Computed values

DFT (PBEsol) predicts that the point defect P<sub>Fe</sub><sup>0</sup> in CaFeIrP<sub>2</sub> (I-4m2) (25-site supercell) has a density of states within about 0.4 eV of the Fermi level of 0.468 states/eV per atom.
HSE06 hybrid DFT predicts that the point defect V<sub>Fe</sub><sup>0</sup> in Ba<sub>3</sub>TiFe<sub>2</sub>O<sub>9</sub> (P-3m1) (30-site supercell) (remark: doubtful) has a calculated widest gap near the Fermi level of 0.428 eV.
SG4 predicts that the point defect Mg<sub>In</sub> (site 2 of 6) in In<sub>6</sub>Ga<sub>2</sub>As<sub>7</sub>Sb (Cm) (1/18 substitution) (remark: doubtful: it includes the strain energy of another functional's geometry) has a substitution energy of 0.05 eV.
TM predicts that a two-dimensional structure of BSe has an electron affinity of 2.78 eV.
HISS predicts that Ti<sub>4</sub>VMo (Amm2) has a calculated band gap of 0.00 eV.
PBEsol+DMFT gives Co substituting for Ga in zinc-blende GaN (F-43m) (1 in 16) a largest lasting moment of a d shell in the paramagnet of 3.599 μB and a largest instantaneous moment of a d shell of 3.649 μB.
Measurements on CaF2 (Fm-3m) find a volume of 13.59 Å³/atom (diffraction). SevenNet-l3i5 (machine-learned potential) predicts that CaF<sub>2</sub> (Fm-3m) has a volume of 14.0 Å³/atom.
vdW-DF-cx predicts that the (110) facet of MnPtCuAl (F-43m) (t<sub>film</sub> = 6.4 Å) (remark: doubtful: it includes the strain energy of another functional's geometry) has a surface energy of 1.95 J/m2.